First-principles data

Hg8SeS3Te4 (C2) / Stillinger-Weber (force field) / volume 29.5 Å³/atom
BiSn2Pd6Ni3 (P3m1, no. 156) / HSE06 / volume 15.3 Å³/atom
Ga2Se2Te (I4_1md, no. 109), +0.75% biaxial strain in the (001) plane / HSE06 / volume 29.7 Å³/atom; vs experiment: unstrained Ga2Se2Te (I41md): volume 28.26 Å³/atom (diffraction)
AuAsSe (P21/m), at 3 GPa / r2SCAN / volume 19.9 Å³/atom
In2HgPt3 (P4/mmm, no. 123) / LDA / volume 17.0 Å³/atom
Nb2In (I4/mmm) / HISS / volume 19.1 Å³/atom
InGa3Al2N6 (C222) / r2SCAN / volume 11.7 Å³/atom
PtAg2Sr2O2Se2 (I4/mmm, no. 139) / PET-OMat-S (machine-learned potential) / volume 19.7 Å³/atom
InPdAu2Co (P3m1, no. 156) / MACE-MPA-0 (machine-learned potential) / volume 18.5 Å³/atom
Cr3Ge (Fm-3m, no. 225), +0.5% biaxial strain in the (111) plane / LDA (remark: doubtful) / volume 11.5 Å³/atom
Sn2InAu8 (C2/m, no. 12) / HSE06 / volume 19.1 Å³/atom
Cd2Pb3Te5 (R-3m, no. 166) / r2SCAN / volume 32.1 Å³/atom
Sn3Al3Rh4Ir2 (Pmmm, no. 47) / HSE06 / volume 15.0 Å³/atom
MgSiAsP (P1, no. 1), P1 order with 58% unlike pairs / SCAN / volume 21.9 Å³/atom
GaNi5As (P4/mmm, no. 123) / HISS / volume 11.7 Å³/atom
C2H2N2S (Pnma) / rVV10 / volume 13.9 Å³/atom
AlGa2N3 (Cm, no. 8), Cm order with 44% unlike pairs / LDA / volume 10.9 Å³/atom
SiCl3 (R-3, no. 148) / rev-vdW-DF2 / volume 28.4 Å³/atom
V2HfN (P4/nmm, no. 129) / PBEsol / volume 12.5 Å³/atom
Ba2HfGeO6 (P4/mmm), +1% uniaxial strain along [100] / PET-OMat-S (machine-learned potential) / volume 13.8 Å³/atom
Nb4Ti (C2/m, no. 12), -0.8% uniaxial strain along [100] / HSE06 / volume 17.6 Å³/atom
Ga4Ca3Si2 (C2/m, no. 12), +2% uniaxial strain along [100] / r2SCAN / volume 22.2 Å³/atom
Sn2VHfS8 (P3m1, no. 156), spins alternating (0001) planes / rVV10 / volume 22.1 Å³/atom
CdCaPH (P6_3mc, no. 186), +1% biaxial strain in the (0001) plane / PET-OMat-S (machine-learned potential) / volume 19.5 Å³/atom
SrAg2SiS3Se (P1) / PBEsol / volume 22.0 Å³/atom
PbSn3Te4 (Pm-3m, no. 221), at 6 GPa / LDA / volume 27.8 Å³/atom
BAlN2 (Pca2_1, no. 29), +3% biaxial strain in the (001) plane / TPSS / volume 8.2 Å³/atom
HfTi2GeO8 (Cmmm) / MS1 / volume 10.8 Å³/atom
Co4VHf3 (P4/mmm, no. 123) / MACE-MPA-0 (machine-learned potential) / volume 14.6 Å³/atom
S (I4/mmm, no. 139), at 2 GPa / r2SCAN+D3(BJ) / volume 20.7 Å³/atom; vs experiment: S (Fddd) at ambient pressure: volume 25.52 Å³/atom (diffraction)
CuPt3Co3 (Cm, no. 8) / MACE-MPA-0 (machine-learned potential) / volume 13.4 Å³/atom
CoRuMoNb (F-43m, no. 216) / PET-OMat-S (machine-learned potential) / volume 14.8 Å³/atom